Simulation summary

cubic ReO3 in Pm-3m, uniaxial strain ∥ [110]: -1.5%
functional: GGA-PBEsol
volume per atom: 13.1 A^3/atom
measured: unstrained ReO3 (Pm-3m): volume = 13.02 Å³/atom (diffraction)

CdCN2 in R-3m
functional: PET-OMat-S (machine-learned potential)
volume per atom: 13.7 A^3/atom
measured: volume = 13.10 Å³/atom (diffraction)

rock-salt NaF in Fm-3m, uniaxial strain ∥ [111]: -1%
functional: r2SCAN+D3(BJ)
volume per atom: 11.9 A^3/atom
measured: unstrained NaF (Fm-3m): volume = 12.44 Å³/atom (303 K, diffraction)

wurtzite GaN in P63mc
functional: AM05
volume per atom: 11.5 A^3/atom
measured: volume = 11.52 Å³/atom (diffraction)

AuSb2 in Pa-3, at 4 GPa
functional: PET-OMAD-S (machine-learned potential)
volume per atom: 23.7 A^3/atom
measured: AuSb2 (Pa-3) at ambient pressure: volume = 24.60 Å³/atom (diffraction)

Zn2STe in P-4m2, ε_biax = -1.5% in the (001) plane
functional: PBEsol+D3(BJ)+U
volume per atom: 21.9 A^3/atom

SiGeO4 in Cmmm
functional: GGA-PBEsol
volume per atom: 8.6 A^3/atom

CoAgAl3 in P3m1
functional: GGA-PBE
volume per atom: 15.6 A^3/atom

B3 BeSe, pressurized to 5 GPa
functional: r²SCAN
volume per atom: 16.3 A^3/atom

K2Mg2SbP in Imma
functional: PET-OMAD-S (machine-learned potential)
volume per atom: 28.1 A^3/atom

CaZn2Sb2 in P-3m1
functional: SevenNet-l3i5 (machine-learned potential)
volume per atom: 26.2 A^3/atom
measured: volume = 25.50 Å³/atom (diffraction)

α-Mg, ε_biax = +4.5% in the (10-10) plane
functional: GGA-PBE
volume per atom: 24.0 A^3/atom
measured: unstrained Mg (P63/mmc): volume = 23.79 Å³/atom (diffraction)